At the PBEsol level, RbBa2TaO5 (rubidium barium tantalum oxide) (space group Immm, orthorhombic) (-0.8% biaxial strain in the (010) plane) shows a volume of 17.3 Å³ per atom. At the PET-OMAD-S (machine-learned potential) level, B1 In4 N1 P4 (space group R3m, rhombohedral) shows a volume of 20.4 Å³ per atom. According to rVV10, HfMo2O8 (hafnium molybdenum oxide) (space group P-3m1, trigonal) (remark: doubtful: it relaxed to a cell whose proportions differ from the given one's by over 8%) has a volume of 16.0 Å³ per atom. According to B1WC, the Ta-Ni-Ga compound TaNiGa (space group F-43m, cubic) (-1% biaxial strain in the (001) plane) has a volume of 14.9 Å³ per atom. At the rev-vdW-DF2 level, gray Se shows a volume of 25.2 Å³ per atom. In the lab, it shows a volume of 27.10 Å³/atom (diffraction). At the LDA level, CdI2-type HfSe2 shows a volume of 23.2 Å³ per atom. According to HSE06, As2 Ba1 O8 Ti1 (space group P-3m1, trigonal) has a volume of 15.4 Å³ per atom. At the HSEsol level, PbSn2ZnS4 (lead tin zinc sulfide) (space group Cm, monoclinic) (+1.5% biaxial strain in the (100) plane) shows a volume of 24.7 Å³ per atom.